Al2NiRh (No. 123)
functional: DFT-LDA
calculated band gap E_g: 0.0 eV

epsilon-titanium dihydride (No. 139)
functional: DFT (PBE)
electronic density of states near the Fermi level (within about 0.2 eV): 0.375 states/eV per atom
average electron speed at the Fermi level: 2.527 10⁵ m/s

zinc-blende silicon carbide, (110)-plane biaxial strain: +4.5%
functional: GLLB-SC
CBM effective mass: 0.31 mₑ
experiment: unstrained SiC (zincblende, F-43m): electron mass = 0.31 m_e

PbCdSe2 (R-3m)
functional: PET-OMat-S (machine-learned potential)
average volume per atom: 27 Å3/atom

ordered In0.5Ga0.5N (No. 156)
functional: DFT (PBEsol)
K_0: 156 GPa

indium(I) chloride (No. 225)
functional: WC
CBM effective mass: 0.25 mₑ

disilicon dinitride oxide (No. 36), pressure: 6 GPa
functional: DFT (PBEsol)
remark: without LO-TO splitting
highest Γ-point phonon frequency: 1069 1/cm

HfZrGeSi (P4/mmm)
functional: DFT (r2SCAN)
electronic density of states near the Fermi level (within about 0.2 eV): 0.209 states/eV per atom
average electron speed at the Fermi level: 4.530 10⁵ m/s
G_H: 53.54 GPa
Young's modulus (Voigt–Reuss–Hill average): 139.7 GPa
stiffness matrix element C11: 187.2 GPa
stiffness matrix element C12: 126.8 GPa

AlB2N3 (No. 119), (001)-plane biaxial strain: -1.6%
functional: DFT (PBEsol)
aggregate shear-wave velocity V_S: 7.963 km/s
Debye temperature derived from elastic moduli: 1364 K

TiAl (P-3m1), 2 + 2 superlattice
functional: DFT (PBEsol)
electronic density of states near the Fermi level (within about 0.4 eV): 0.786 states/eV per atom
Drude plasma energy ħω_p averaged over directions: 4.380 eV
basal-plane Drude plasma energy ħω_p: 5.050 eV
c-axis unscreened plasma energy: 2.558 eV
ρ × λ (directional average): 11.07 10⁻¹⁶ Ω m²
basal-plane ρλ: 8.397 10⁻¹⁶ Ω m²

Nowotny–Juza MgLiAs
functional: DFT-LDA
hole effective mass (harmonic mean over directions): 0.268 mₑ

LaCu2 (P6/mmm), at 2.5 GPa
functional: DFT (r2SCAN)
average volume per atom: 20 Å3/atom
experiment: LaCu2 (P6/mmm) at ambient pressure: volume = 20.76 Å³/atom (diffraction)

AlCuIrRu (No. 99)
functional: DFT (PBEsol)
ρ × λ (directional average): 9.513 10⁻¹⁶ Ω m²
basal-plane ρλ: 7.458 10⁻¹⁶ Ω m²
ρλ along the c-axis: 21.20 10⁻¹⁶ Ω m²
ν (Hill average): 0.311
longitudinal wave velocity of the polycrystalline aggregate: 5.467 km/s
aggregate shear-wave velocity V_S: 2.861 km/s

ordered In0.5Al0.5N (No. 166)
functional: PBEsol on HSE06 bands+SOC
directionally averaged electron mobility at 300 K: 1098 cm2/V·s
in-plane (basal) electron mobility at 300 K: 1029 cm2/V·s
electron mobility along the c axis at 300 K: 1234 cm2/V·s
average in-plane electron mobility at 300 K (strain plane): 1029 cm2/V·s
μ_n (300 K, normal to strain plane): 1234 cm2/V·s
directionally averaged hole mobility at 300 K: 74.40 cm2/V·s

WV (No. 221)
functional: DFT (PBEsol)
electronic density of states near the Fermi level (within about 0.4 eV): 0.762 states/eV per atom
highest phonon frequency at q = 0 for the cell used in the calculation: 293.4 1/cm
alloy formation energy referenced to the Im-3m phases of vanadium and tungsten: -81.94 meV atom⁻¹

ordered HgS0.5Te0.5 (No. 115)
functional: hybrid DFT (HSE06)
calculated band gap E_g: 0.0 eV